1. CuInI4 (space group #12): r²SCAN+rVV10 calculated minimum direct band gap 0.412 eV
2. Bi2AlS4I (space group #12): AM05 calculated minimum direct band gap 1.327 eV
3. wurtz-stannite Ag2HgGeS4 (space group #31): CAM-B3LYP calculated minimum direct band gap 4.068 eV
4. Rb2Cu2STe (space group Amm2), -3% uniaxial strain along [010]: DD-RSH-CAM calculated minimum direct band gap 3.422 eV
5. spinel cadmium aluminate, P = 4 GPa: LDA calculated minimum direct band gap 2.820 eV
6. In3Al2B3P8 (space group P222), +1% biaxial strain in the (010) plane: HSE06 calculated minimum direct band gap 1.356 eV
7. C8H9NOS (space group #2): GW (G0W0@r²SCAN) calculated minimum direct band gap 6.007 eV
8. ScAs3Se4Te2 (space group Cm): B3LYP (remark: doubtful) calculated minimum direct band gap 1.370 eV
9. PdSiS (space group #29): M06-HF calculated minimum direct band gap 5.666 eV
10. Mg2SnZnO4 (space group #10), P = 16 GPa: TPSS (remark: doubtful: the gap is so narrow that the bands may be crossed or inverted) calculated minimum direct band gap 1.061 eV
11. Cd5BeS5Te (space group #156): M08-HX calculated minimum direct band gap 2.849 eV
12. silica (space group #230), +1.5% biaxial strain parallel to (111): HSE06 calculated minimum direct band gap 7.342 eV; vs expt.: unstrained SiO2 (P42/mnm): optical gap 8.75 eV (single crystal, 290 K, optical absorption threshold)
13. Mo2CrSi6 (space group C222): MN12-SX calculated minimum direct band gap 0.835 eV
14. C6H3F3 (space group C2/c): HSE06+D3(BJ) calculated minimum direct band gap 5.662 eV
15. Ag2Al2S3Te (space group #5), [001] axis strained uniaxially by +0.8%: PBE0 calculated minimum direct band gap 3.316 eV
16. TiS3 (space group P21/m), +3% shear strain between [010] and [001]: HSE06+D3 calculated minimum direct band gap 1.076 eV, directionally averaged hole effective mass (harmonic mean) 0.633 mₑ, strain energy per atom 0.635 meV atom⁻¹, shear stress 0.373 GPa; vs expt.: unstrained TiS3 (P21/m): band gap 1.3 eV, hole mass 0.37 m_e (along a, nano-ARPES)
17. Hf4SnS7Se3 (space group P3m1): HSE06+D3(BJ) calculated minimum direct band gap 2.082 eV
18. C20H10N4S2 (space group #2), P = 1 GPa: B3LYP calculated minimum direct band gap 1.753 eV
19. chloroform (space group #173), P = 3 GPa: GLLB-SC calculated minimum direct band gap 7.731 eV
20. CaTlInPbCl6 (space group R3), on the lattice of CaTlInPbBr6: HSE06 calculated minimum direct band gap 4.387 eV
21. Mo3SSe5 (space group #8), +1.5% biaxial strain parallel to (001): HSE06+D3(BJ) calculated minimum direct band gap 1.875 eV
22. Sn3Si2GeN8 (space group #8), P = 5 GPa: GW (G0W0@r²SCAN) calculated minimum direct band gap 2.495 eV
23. AgAl3P2Se2 (space group #115): HSE06 calculated minimum direct band gap 2.243 eV
24. Tl4F3Br (space group #47): PBEsol0 calculated minimum direct band gap 3.189 eV